DFT results

- Cu9In4 [P-43m], at 10 GPa: DFT-PBEsol volume 13 Å^3/atom
- Ti4GaC3 MAX phase, +1% biaxial strain in the (0001) plane: PET-OMAD-S (machine-learned potential) volume 12 Å^3/atom
- ZnCdHg3S2Te3 [Pm], -0.5% biaxial strain in the (001) plane: SOGGA volume 29 Å^3/atom
- RuRh8 [I4/mmm], +1% biaxial strain in the (001) plane: GFN1-xTB (tight binding) volume 14 Å^3/atom
- carbon diselenide [#136], at 2 GPa: DFT (LDA) volume 22 Å^3/atom
- Co3Pt4Cu [#123]: r2SCAN+rVV10 volume 13 Å^3/atom
- C4H8Cl2N8Zn [P21/c], at 3 GPa: rVV10 volume 10 Å^3/atom [observed: C4H8Cl2N8Zn (P21/c) at ambient pressure: volume = 12.12 Å³/atom (293 K, diffraction)]
- PdAuIn2 [#164]: LAK volume 23 Å^3/atom
- C13H11Br2N2Sb [#8], at 4 GPa: DFT-PBEsol volume 10 Å^3/atom [observed: C13H11Br2N2Sb (Cm) at ambient pressure: volume = 12.23 Å³/atom (120 K, diffraction)]
- CaSnS3 [Pm-3m], at 12 GPa: DFT (LDA) volume 21 Å^3/atom
- AuCuZn2 [#59], -0.8% biaxial strain in the (001) plane: HSEsol volume 14 Å^3/atom [observed: unstrained AuCuZn2 (Fm-3m): volume = 14.38 Å³/atom (diffraction)]
- ZrCoGe [#194]: MACE-MPA-0 (machine-learned potential) volume 16 Å^3/atom
- PtNi6Au [P4/mmm], -1.5% biaxial strain in the (001) plane: DFT-PBEsol volume 12 Å^3/atom
- PbFe2F6 [#162]: DFT (r2SCAN) volume 15 Å^3/atom
- Au6Pt5 [#71]: DFT-PBEsol volume 17 Å^3/atom
- Ta3TiMo2Pt2 [I4mm]: DFT (LDA) volume 16 Å^3/atom
- Ti3PtB4 [#47]: PET-OMat-S (machine-learned potential) volume 10 Å^3/atom
- La2GdAg [#139]: DFT (r2SCAN) volume 31 Å^3/atom
- La2NiVO6 [R-3], at 4.5 GPa: DFT-PBEsol volume 11 Å^3/atom
- C6H10N4O [P-1]: rVV10 volume 10 Å^3/atom [observed: volume = 10.34 Å³/atom (123 K, diffraction)]
- AuNdO2 [#166]: SevenNet-0 (machine-learned potential) volume 16 Å^3/atom
- tetragonal silver gallium sulfide, +2% uniaxial strain along [100]: MACE-MPA-0+D3(BJ) (machine-learned potential) volume 21 Å^3/atom [observed: unstrained AgGaS2 (I-42d): volume = 21.15 Å³/atom (diffraction)]
- Zr2TaSb [P4/mmm]: DFT-PBEsol volume 20 Å^3/atom
- K2BaSnI6 [#146], at 2 GPa: PET-OMat-S+D3(BJ) (machine-learned potential) (remark: doubtful: it relaxed to a cell whose proportions differ from the given one's by over 8%) volume 41 Å^3/atom